First-principles data

ωB97M-V/SMD//B3LYP-D4 gives the TS2 structure on the Ge–O cleavage pathway of Ge(OH)3-OGe(OH)3 (a molecular model of GeO2) reacting with NH3 in water (3 further explicit waters, etchant at 1 mol/L, associative path; at this point: Ge-O forms) a bond order (Wiberg) of the Ge–O linkage to the departing fragment of 0.64, a charge of the central Ge in Knizia's intrinsic atomic orbital scheme of 1.70 e, an IAO partial charge of the leaving oxygen atom of -0.95 e and a forming-bond Ge–O Wiberg index of 0.07.
DFT-HSE06 gives an O vacancy with 2 added H near the a-SiO2/a-InGaZnO4 interface (model 2) (d_int = 1.8 Å (in a-SiO2, from interface #2)) (remark: one site in one model; the passivant doesn't stay bonded at the defect; its depth differs with its charge; not checked against measurements) a ΔE of the passivation reaction with H2 molecules as reference, E_F = midgap of a-InGaZnO4 (ΔE < 0 exothermic) of -2.50 eV.
a collision-limit estimate on PBE0-D3(BJ) predicts that the gas-phase reaction InH2(iPr) → InH2 + iPr (remark: not checked against measurements) has a log10 of the upper limit to the high-pressure-limit rate constant (s⁻¹) at 200 °C of -5.1, a log10 of the upper limit to the high-pressure-limit rate constant (s⁻¹) at 300 °C of -1.1 and a log10 of the upper limit to the high-pressure-limit rate constant (s⁻¹) at 400 °C of 1.8.
BEEF-vdW on rescaled rev-vdW-DF2 geometries gives Mg in place of one Rh atom in the top plane of the Rh(100) surface (remark: the same calculation in rev-vdW-DF2 missed its lab check on pure metals) an E_f(Mg_Rh) with respect to solid Mg and Rh of -1.46 eV and a solute segregation energy (zero at the corresponding site 3.7 Å deep, negative where this site is more stable) of -0.74 eV.
LAK gives hexagonal TaReSi (P-62m) (r2SCAN-relaxed structure) a ρλ along the a axis at constant λ of 21.5 ×10⁻¹⁶ Ω m², a c-axis ρ₀λ figure of merit in the constant-mean-free-path approximation of 12.1 ×10⁻¹⁶ Ω m² and a product of bulk resistivity and electron mean free path ρ_0λ (constant λ, conductivity averaged over directions) of 17.1 ×10⁻¹⁶ Ω m².
RPBE on r2SCAN geometries gives vacancy-assisted copper migration in hexagonal pentatitanium trisilicide (P63/mcm) (substitutional on the Ti site, paired with V_Ti) (remark: not checked against measurements) a solute–vacancy binding enthalpy at 0 K (positive when the pair is bound) of 0.11 eV.
r2SCAN+rVV10 predicts that a (0001) slab in vacuum with 6 cation layers cleaved from bulk wurtzite AlN (space group P6_3mc) (2 by 2 cell, the positive face taking up 2 Cl⁻ and the negative face the same number of H⁺ for every 33 Å²) (remark: not checked against measurements; includes the effect of the field from its faces' net charge) has a surface excess energy per unit area relative to the parent crystal and gaseous HCl at 0 K, averaged over both sides of 1.032 J/m2, a formation energy from bulk wurtzite (P63mc) and free HCl molecules at 0 K of 179.0 meV per cation and an energy of reaction of the pristine film with HCl, per charge pair formed on its faces (negative if exothermic) of -6.178 eV.
r2SCAN + T-matrix and Boltzmann transport predicts that a lithium interstitial defect (Li_i) in beta-silicon carbide (defects of charge +1 at 1 × 10²⁰ cm⁻³, no scattering by free electrons or holes) (remark: this method missed its lab check on dopants that give free carriers; the defect's scattering is probably a little low) has a mode-averaged phonon-defect scattering rate at ν = 2 THz of 0.037 ns⁻¹, a mode-averaged phonon-defect scattering rate at ν = 3 THz of 0.21 ns⁻¹, a mode-averaged phonon-defect scattering rate at ν = 4 THz of 0.71 ns⁻¹, a mode-averaged phonon-defect scattering rate at ν = 6 THz of 3.8 ns⁻¹, a mode-averaged phonon-defect scattering rate at ν = 8 THz of 18 ns⁻¹ and a mode-averaged phonon-defect scattering rate at ν = 12 THz of 65 ns⁻¹.
transition-state theory on r2SCAN+rVV10 gives the reaction Si-H + HF → Si-F + H2 of one molecule with one Si-H bond in amorphous SiCN:H with a hydrogen content of 39 at.% (simulation cell Si36N22C28H54) (at one 1.5 Å bond picked for a low product, with the attacked Si bonded to 1 H, 2 N and 1 C, and the leaving H to 1 Si) (remark: not checked against measurements; the glass is a bond-switching model; no tunnelling or back reaction) a log10 of the pre-exponential factor in s⁻¹ at 900 °C, including the zero-point contribution of 12.3.
one-shot HSE06 on r2SCAN+rVV10 orbitals and geometries gives an isolated slab with 6 metal-atom layers built from bulk P21/c ZrO2 in the (001) orientation (H2O coverage of 1 per 27 Å² on each side) (remark: not checked against measurements) a relative energy ΔE taking the bulk m-phase (P21/c) and isolated H2O at 0 K as zero of 113.5 meV per cation.
RPBE predicts that cubic molybdenum (Im-3m) (uniaxial tension along [100] superimposed on a constant hydrostatic pressure of 4 GPa, other stress components relaxed, stress and strain relative to the hydrostatic state) has a true tensile stress σ at ε = 12.5% of 28.5 GPa, a true tensile stress σ at ε = 13.8% of 28.1 GPa and a true tensile stress σ at ε = 15% of 26.8 GPa.
transition-state theory on RPBE//r2SCAN+rVV10 gives the reaction N2H4 → NHNH2* + H* (dissociative adsorption) on bare Ru(0001) (1.01 nm² cell) (remark: r2SCAN+rVV10 missed its lab check on barriers) a log10 of the rate constant in s⁻¹ from the adsorbed state at 100 °C of 3.9, a log10 of the rate constant in s⁻¹ from the adsorbed state at 200 °C of 5.9, a log10 of the rate constant in s⁻¹ from the adsorbed state at 300 °C of 7.2 and a log10 of the rate constant in s⁻¹ from the adsorbed state at 400 °C of 8.1.
ωB97X-D3(BJ) predicts that gaseous ZrCl4(PMe3) (name: tetrachloro(trimethylphosphine)zirconium) has a stockholder (Hirshfeld) charge on Zr of 0.51 e, a minimum Hirshfeld atomic charge q(Cl) of -0.22 e, a maximum Hirshfeld atomic charge q_max(Cl) of -0.19 e and a Hirshfeld charge on the trimethylphosphine ligand of 0.28 e.
DFT-PBEsol gives orthorhombic LiIr3 (Imm2) (axes a < c < b) an a-axis length of 2.666 angstrom, a lattice parameter b of 8.668 angstrom and a lattice constant c of 4.654 angstrom. Experimentally, LiIr3 (Imm2) has a = 2.673, b = 8.695, c = 4.67 Å (diffraction, on the paper's own axes).
r2SCAN molecular dynamics gives one impact of a neutral 25 eV Ar atom on restructured model of amorphous Si3N4 containing NH2 and NH (incident along the normal, on a line that passes 1.32 Å from N 3.1 Å below the top and 1.86 Å from N 2.8 Å below the top, slab at 0 K) (remark: not checked against measurements; one trajectory, not a mean; a learned potential made the glass) a number of substrate bonds left broken of 0.00.
DD-PBE0 on r2SCAN geometries predicts that an extra Cu atom in amorphous SiO2 (charge +1, Fermi level at mid-gap, mean over cells' lowest sites) (remark: not checked against measurements; a learned potential made the glass) has a solution energy relative to a free copper atom of -2.10 eV.
r2SCAN-D4//PBE0-D3(BJ) predicts that the gas-phase reaction AlH(CH3)I → AlHI + CH3 (remark: not checked against measurements) has a molar reaction enthalpy at 298 K of 312.8 kJ mol⁻¹.
r2SCAN ΔSCF on HSE06 geometries gives a Si atom (bonded to 1 N at 1.81 Å, 2 Si at 2.32 to 2.44 Å and 1 Ge at 2.55 Å; 0.5 Å into the Si0.75Ge0.25 from the interface) in a stack of nitrided SiO2 on Si0.75Ge0.25(110) strained to Si (remark: atoms' shifts narrowly missed their lab check; one small model of the interface; the frozen core made Si's shifts 12% too large in test molecules) a Si 2p core-level shift with respect to the mean binding energy in the Si0.75Ge0.25 interior of 1.03 eV.
DFT-r2SCAN predicts that an O atom (bonded to 1 In, 1 Ga and 1 Zn; 2.49 Å from the defect) at an O vacancy holding one H (charge +1; as H on metal; the missing O was bonded to 1 In, 1 Ga and 2 Zn; nearest metals Ga at 1.8 Å, Zn at 1.9 Å, In at 2.4 Å, Zn at 2.6 Å and Ga at 3.6 Å) in amorphous In-Ga-Zn oxide (In:Ga:Zn = 1:3:2) (remark: not checked against measurements; a learned potential made the glass; without the cell's charged background, about 0.2 eV higher per unit of positive charge; with the core hole its sign may differ) has an initial-state O 1s core-level binding energy shift relative to the O average in the defect-free film of 0.03 eV and an O 1s BE shift (initial state only, same atom, defective minus pristine) of 0.20 eV.
DFT-HSE06 predicts that oxygen vacancy (V_O) close to the interface between amorphous HfO2 and amorphous In3GaZn2O8 (0.5 Å into the amorphous In3GaZn2O8 from interface 1, total charge 0, reaction: the O vacancy + H2 → 2 H on its cations) (remark: one path at one site in one model; not checked against measurements) has an initial-state energy on the reaction path, measured from the bare neutral site and isolated H2 of 0.44 eV, a ΔE_TS vs. neutral site + H2(g) of 1.46 eV and a formation energy of the final state from the neutral site and gas-phase H2 of 0.44 eV.
HSE06-D3(BJ)//r2SCAN+rVV10 gives the reaction EtSH → SEt* + H* (by S-H scission, opening one of the surface's Si-O bonds; EtSH = ethanethiol) on amorphous SiO2 with 4.1 OH per nm² (1.45 nm² cell) (remark: not checked against measurements; one patch of a glass that a learned potential made; the slab has a lower form) a ΔE_rxn (separated reactants → adsorbed products) of -0.07 eV.
CCSD(T)//ωB97X-D3(BJ) gives the gas-phase oxygen atom transfer (OAT) reaction of Co(CO)3 with N2O forming CoO(CO)3 and N2 (remark: the same calculation in ωB97M-V missed its lab check on activation energies; spin-contaminated; a large T1 diagnostic; its basis overbinds saddles with such heavy atoms, so the barrier is probably too low) a transition-state enthalpy at 298 K (relative to the separated reactants, doublet path, step 2 of 2) of 37.2 kJ/mol.
DFT-HSE06 predicts that Hf on In's site next to interstitial O in InGaZnO4 (P2/m) (with its cations ordered, in its lowest form at each charge) (remark: the supercell may bias an open shell's anisotropy; not checked against measurements) has a minimum principal component of the elastic dipole tensor, charge state +2, Fermi level at the valence band maximum (positive for expansion) of 3.7 eV, a middle of the three eigenvalues of the elastic dipole P, charge state q = +2, Fermi level pinned at the VBM, P > 0 for expansion of 11.5 eV and a largest elastic dipole eigenvalue at charge +2, Fermi energy at the valence-band maximum (positive if the lattice expands) of 26.7 eV.
HSE06 on r2SCAN+rVV10 geometries gives HfO2:Zr in the polar orthorhombic phase at 75% cation substitution, the dopants filling adjacent (010) cation planes in turn (Zr24Hf8O64 simulation cell under stress-free conditions, homogeneous 180° switching through the Pbcm structure with oxygen crossing the metal-atom planes) a calculated E_g (at the transition state) of 5.56 eV.
DFT-HSE06 gives the complex formed by fluorine at the nitrogen position and aluminum at the gallium position (FN–AlGa) in wurtzite gallium(III) nitride (most stable geometry for each charge state) (remark: its two charges lie on unlike sites or axes; it may have changed its form; not checked against measurements) a thermodynamic transition level ε(+2/0) relative to the valence band maximum under -2% biaxial strain in the (001) plane of 2.321 eV.
a collision-limit estimate on PBE0-D3(BJ) predicts that the gas-phase reaction InMe2 → InMe + Me (remark: not checked against measurements) has a log10 of the upper limit to the high-pressure-limit rate constant (s⁻¹) at 200 °C of 3.8, a log10 of the upper limit to the high-pressure-limit rate constant (s⁻¹) at 300 °C of 6.0 and a log10 of the upper limit to the high-pressure-limit rate constant (s⁻¹) at 400 °C of 7.5.
transition-state theory on ωB97M-V//r2SCAN+rVV10 predicts that the reaction H2(g) + CH3* → H* + CH4(g) (exchange with a surface group; the molecule's H atom bonds to the surface group's C atom, and the rest of the molecule stays on the surface) at a surface Ga atom at the trench's edge on otherwise bare β2(2×4)-reconstructed GaAs(001) surface (neighbouring As site occupied by H, cell area 2.55 nm²) (remark: not checked against measurements) has a log₁₀ of the rate of crossing the barrier from the gas, per free site, in s⁻¹, at p = 1 Torr and T = 400 °C of -14.1, a log₁₀ of the rate of crossing the barrier from the gas, per free site, in s⁻¹, at p = 1 Torr and T = 550 °C of -10.8 and a log₁₀ of the rate of crossing the barrier from the gas, per free site, in s⁻¹, at p = 1 Torr and T = 700 °C of -8.5.
DD-r2SCAN gives oxygen at the phosphorus position (OP) in zinc blende indium(III) phosphide (most stable geometry for each charge state) an E(+1/0) - E_VBM of 1.16 eV, a ∂(ε(+1/0) − E_VBM)/∂P of 4 meV/GPa and a shift per unit pressure of the (+1/0) trap depth measured from the conduction band edge, E_C − E_T of 83 meV/GPa.
HSE06 on r2SCAN geometries gives a Zn atom (bonded to 4 O; 3.61 Å from the defect) at interstitial H (charge -1; as H on metal; nearest metals Zn at 1.7 Å, In at 2.0 Å, Ga at 2.9 Å, Zn at 2.9 Å and Zn at 3.2 Å) in amorphous phase of In-Ga-Zn-O with 3:1:2 cation stoichiometry (remark: such values missed their lab check; a learned potential made the glass; usually not the lowest form at this charge) a ⁶⁷Zn NQCC (C_Q) of -26.8 MHz.
DFT (LDA) predicts that wurtzite-type AlN with magnesium substituted on 16.7% and hafnium on 16.7% of the cation sites ((0001) film, in-plane biaxial strain -1%, a single quasi-random Al32Mg8Hf8N48 configuration) (remark: not checked against measurements) has a stiffened longitudinal acoustic velocity along c of 7.68 km s⁻¹.
HISS gives an O dangling bond (backed by one Si) with added H near the interface of SiO2 on the polar faces of 4H-SiC (3.3 Å into a-SiO2 from interface 1, SiO2/4H-SiC(0001) (Si face)) (remark: one site in one model; a lower structure may be missing; the same calculation in HSE06 missed its lab check) a detachment energy of hydrogen as a free atom, with the charge state staying at 0 of 5.58 eV, a H binding energy E_b (vs. free atom, positive = bound, E_F at the 4H-SiC VBM) of 5.58 eV, a H binding energy relative to the gas-phase atom (positive when bound, E_F midway between the VBM and CBM of 4H-SiC) of 5.28 eV and an E_bind(H) (isolated-atom reference, exothermic positive, E_F = E_CBM of 4H-SiC) of 3.44 eV.
ωB97M-V//ωB97X-D3(BJ) predicts that the gas-phase oxidative addition of CH3CH2I to RhCl(CO)2 to form Rh(C2H5)ClI(CO)2 (remark: this method missed its lab check on transition metals' reaction enthalpies) has a ΔH of reaction at 298 K of -76.3 kJ mol⁻¹, a molar Gibbs energy change on reaction at 100 °C and a pressure of 1 bar of -11.3 kJ mol⁻¹, a molar Gibbs energy change on reaction at 200 °C and a pressure of 1 bar of 6.8 kJ mol⁻¹, a molar Gibbs energy change on reaction at 300 °C and a pressure of 1 bar of 24.9 kJ mol⁻¹ and a molar Gibbs energy change on reaction at 400 °C and a pressure of 1 bar of 42.8 kJ mol⁻¹.